Simulation summary

* tetragonal strontium titanium oxide, -1% uniaxial strain along [001]: DFT-r2SCAN calculated E<sub>g</sub>^dir 2.285 eV; vs experimental value: unstrained SrTiO3 (I4/mcm): band gap 3.2 eV (single crystal, 4.2 K, spectroscopic ellipsometry)
* half-Heusler LuPtBi (F-43m): DFT-PBE lowest q = 0 optical phonon frequency ν<sub>opt</sub> (minus sign if imaginary) 111.9 cm^-1
* antiperovskite Mn3PdN (Pm-3m), spins alternating (111) planes: DFT-PBEsol calculated bandgap energy 0.00 eV
* GeO<sub>4</sub>PbSr (No. 19), +1.5% biaxial strain in the (010) plane: DFT-PBE volume 16.6 Å³/atom
* aphthitalite (K<sub>3</sub>NaO<sub>8</sub>S<sub>2</sub>), +2.4% biaxial strain in the (10-10) plane: optB88-vdW m<sub>e</sub>* 0.51 m_e
* GaSbP6 (R3m), +2% biaxial strain in the (0001) plane, other dimensions held: DFT-PBEsol mean nearest-neighbour distance 2.336 Å, minimum distance from Sb to its nearest neighbors 2.642 Å, longest Sb–X distance (X = first-shell neighbor) 2.828 Å
* BiCuOTe (No. 129): DFT (LDA) ρ 9.295 g/cm3, mean nearest-neighbour distance 2.466 Å, cell parameter a 3.969 Å, c-axis length 9.440 Å, mean bond length between the Te site and its 4 nearest neighbours 2.603 Å; vs experimental value: a = 4.039, c = 9.527 Å (293 K, neutron powder diffraction)
* ThCr2Si2-type As<sub>2</sub>LaPd<sub>2</sub>, +1.5% biaxial strain in the (001) plane: TPSS density of states within about 0.2 eV of the Fermi energy 0.325 states/eV per atom
* B2 caesium chloride, +1% biaxial strain in the (111) plane: GW (G0W0@PBE) calculated bandgap energy 7.81 eV; vs experimental value: unstrained CsCl (CsCl type, Pm-3m): band gap 8.3 eV (mostly low-temperature values)
* Hg<sub>2</sub>MgSeTe<sub>2</sub> (No. 156): revPBE+D3 heat of formation -0.39 eV atom⁻¹
* N<sub>11</sub>Na<sub>3</sub>V<sub>6</sub> (No. 100), +3.6% biaxial strain in the (100) plane, other dimensions held: DFT-r2SCAN mean nearest-neighbour distance 1.916 Å, minimum distance from N to its nearest neighbors 1.764 Å, longest N–X distance (X = first-shell neighbor) 1.897 Å
* indium pyrosilicate (No. 227), at 6 GPa: HSE03 calculated E<sub>g</sub>^dir 4.138 eV